Simulation summary

Q: What does DFT (PBEsol) give for orthorhombic LiLa2O3H (space group Immm, no. 71)?
A: The average volume per atom is 12.1 Å³/atom.

Q: What does DFT (PBEsol) give for tetragonal CoAu2Pd (space group P4/mmm, no. 123)?
A: The average volume per atom is 14.8 Å³/atom.

Q: What does MS2 give for trigonal InMnGaBr6 (space group P312, no. 149)?
A: The average volume per atom is 31.9 Å³/atom.

Task: estimate the HSE06+D3 result for α-mercury sulfide.
Answer: average volume per atom 25.4 Å³/atom
Experiment gives it a volume of 23.55 Å³/atom (diffraction).

Q: What does r²SCAN+D3(BJ)-ATM give for rhombohedral tantalum disulfide (space group R3m, no. 160) (6 GPa)?
A: The average volume per atom is 17.8 Å³/atom.
Measurements on TaS2 (Fmm2) at ambient pressure find a volume of 35.06 Å³/atom (diffraction).

Q: What does SG4 give for NaZn2AlSe4 (space group I-42m)?
A: The average volume per atom is 24.3 Å³/atom.

Task: estimate the optPBE-vdW result for tetragonal WIn2OF5 (space group I4mm, no. 107).
Answer: average volume per atom 19.2 Å³/atom

Q: What does r2SCAN meta-GGA give for orthorhombic Zr3Ga3Al2 (space group Pmmm, no. 47)?
A: The average volume per atom is 18.1 Å³/atom.

Q: What does rigid-ion Morse (force field) give for ilmenite-type zinc metatitanate (under uniaxial strain of -0.5% in the [0001] direction)?
A: The average volume per atom is 10.3 Å³/atom.

Q: What does PET-OMAD-S (machine-learned potential) give for tetragonal Sn4GeTe5 (space group I4, no. 79) (+3% isotropic strain within the (001) plane)?
A: The average volume per atom is 31.8 Å³/atom.

Q: What does mBEEF give for tetragonal ZrWGe (space group P4/nmm, no. 129)?
A: The average volume per atom is 17.3 Å³/atom.

Task: estimate the AM05 result for hexagonal ZrNi2Sb (space group P63/mmc, no. 194).
Answer: average volume per atom 15.4 Å³/atom

Task: estimate the PET-OMAD-S (machine-learned potential) result for trigonal Hg3Se2Te (space group P31m, no. 157).
Answer: average volume per atom 30.7 Å³/atom

Q: What does rVV10 give for monoclinic C6Cl2N4S2 (space group P21/c, no. 14) (4 GPa)?
A: The average volume per atom is 13.2 Å³/atom.
Experimentally, C6Cl2N4S2 (P21/c) at ambient pressure has a volume of 15.53 Å³/atom (293 K, diffraction).

Q: What does SevenNet-0 (machine-learned potential) give for tetragonal Pt2Ag3 (space group I4/mmm, no. 139)?
A: The average volume per atom is 16.9 Å³/atom.

Task: estimate the DFT (PBEsol) result for rhombohedral AgYS2 (space group R3m, no. 160).
Answer: average volume per atom 22.7 Å³/atom

Task: estimate the rVV10 result for InSe (space group C2/m) (-2% uniaxial strain along [100]) (remark: doubtful: it relaxed to a cell whose proportions differ from the given one's by over 8%).
Answer: average volume per atom 28.2 Å³/atom

Q: What does DFT (PBEsol) give for tetragonal KSnTe2 (space group I4/mcm, no. 140)?
A: The average volume per atom is 33.0 Å³/atom.

Q: What does DFT (PBEsol) give for monoclinic Ag4Au5Zn (space group P2/m, no. 10)?
A: The average volume per atom is 16.5 Å³/atom.

Q: What does DFT (PBEsol) give for shandite Co3Sn2S2?
A: The average volume per atom is 15.0 Å³/atom.
Experiment gives it a volume of 15.54 Å³/atom (diffraction).

Q: What does PET-MAD-S 1.6 (machine-learned potential) give for Ti2V2C3 (space group C2/m) (-2.25% biaxial strain in the (001) plane)?
A: The average volume per atom is 10.4 Å³/atom.

Task: estimate the HSE06+D3(BJ) result for orthorhombic Hf4Ni4BiSb3 (space group Fmm2, no. 42).
Answer: average volume per atom 19.6 Å³/atom

Task: estimate the GFN1-xTB (tight binding) result for hexagonal boron nitride (space group P-6m2, no. 187).
Answer: average volume per atom 9.3 Å³/atom
As measured, BN (F-43m) has a volume of 5.91 Å³/atom (diffraction).

Task: estimate the r2SCAN meta-GGA result for Pt5AgSe (space group P4/mmm).
Answer: average volume per atom 16.5 Å³/atom